With HSE06@PBE, we obtain for B1 Ca3 N3 [P4/mmm] a calculated Eg (direct) of 1.597 eV. Calculations on the (100) facet of Ge1 Si1 Sn1 [Ima2] (8.2 Å film, hydrogen-capped) with PBEsol yield a calculated Eg (direct) of 0.865 eV. With PBEsol, we obtain for anatase HfO₂ a calculated Eg (direct) of 4.755 eV. In experiments on HfO2 (monoclinic, P21/c), the smallest direct gap is 5.61 eV (powder, 300 K, diffuse reflectance). Calculations on the (001) facet of Ba1 S2 [Cmcm] (9.0 Å film) with PBEsol yield a calculated Eg (direct) of 1.380 eV. With HSE06, we obtain for Bi1 Na1 Se1 Te1 [R3m] a calculated Eg (direct) of 1.911 eV. Calculations on the (0001) facet of beta-Si₃N₄ (5.8 Å film) with HSE06@PBE yield a calculated Eg (direct) of 3.728 eV. When bulk Si3N4 (Fd-3m) is measured, the band gap is 5.05 eV. Calculations on the (10-10) facet of Al1 In1 O3 [P6₃/mmc] (11.3 Å film) with PBE0@PBE yield a calculated Eg (direct) of 3.763 eV. Calculations on CaPbTe2 [R-3m] with PBE0@PBE yield a calculated Eg (direct) of 2.565 eV. With r2SCAN, we obtain for the (001) facet of rock salt LiH (4.0 Å film) a calculated Eg (direct) of 4.383 eV. With PBE0@PBE, we obtain for the (11-20) facet of Cl1 F1 H1 Na1 [R3m] (10.2 Å film) a calculated Eg (direct) of 6.918 eV. With HSE06@PBE, we obtain for a two-dimensional structure of Bi1 Cl4 Li1 [C2/m] (2 layers) a calculated Eg (direct) of 4.055 eV. With PBE, we obtain for the (11-20) facet of ordered AlP₀.₅As₀.₅ [R3m] (11.9 Å film) a calculated Eg (direct) of 1.517 eV. Calculations on P1 Te3 Zn1 [C2/m] with optB88-vdW yield a calculated Eg (direct) of 0.418 eV. Calculations on a two-dimensional structure of In4 S1 Se1 Te2 [Cm] (2 layers) with PBEsol+D3 yield a calculated Eg (direct) of 0.658 eV. With LDA, we obtain for the (110) facet of Ag4 O4 W1 [I4/mmm] (9.9 Å film) a calculated Eg (direct) of 0.827 eV. Calculations on BaAg2SnS4 [I222] with HSEsol yield a calculated Eg (direct) of 1.857 eV. With HSE06@PBE, we obtain for a sheet of WMoO6 [Pmc21] (1 layer) a calculated Eg (direct) of 3.707 eV. With HSE06@PBE, we obtain for the (100) facet of beta-Ga₂O₃ [C2/m] (6.1 Å film) a calculated Eg (direct) of 3.686 eV. Experiment gives bulk Ga2O3 (β, C2/m) a smallest direct gap of 4.9 eV (ARPES). Calculations on the (10-10) facet of Ag1 Cl2 Li1 [R-3m] (6.5 Å film) with LDA (VWN) yield a calculated Eg (direct) of 1.205 eV. Calculations on the (001) facet of wolframite-type InNbO₄ (10.4 Å film) with HSE06@PBE yield a calculated Eg (direct) of 4.314 eV. With HSE06@PBE, we obtain for the (001) facet of low cristobalite (SiO₂) (10.3 Å film) a calculated Eg (direct) of 5.755 eV. In experiments on bulk SiO2 (P42/mnm), the optical gap is 8.75 eV (single crystal, 290 K, optical absorption threshold). Calculations on a sheet of SnGeSe2 [Pmc21] (1 layer) with HSE06@PBE yield a calculated Eg (direct) of 1.667 eV. With PBE, we obtain for the (110) facet of rock salt LiI (8.5 Å film) a calculated Eg (direct) of 3.801 eV. Measurements on bulk LiI (Fm-3m) find a band gap of 6.4 eV. Calculations on a sheet of BiI3 [P-31m] (1 layer) with optB86b-vdW yield a calculated Eg (direct) of 2.634 eV. Experiment gives bulk BiI3 (R-3) a smallest direct gap of 1.96 eV (single crystal, spectroscopic ellipsometry).